First-principles data

According to the Hubbard-I limit (on PBEsol, with multiplets scaled to measurement), KYbO2 [I-42d] has a valence of the lanthanide in the Hubbard-I limit of 3 and a charge-transfer energy from the filled bands to the 4f shell of 4.4 eV.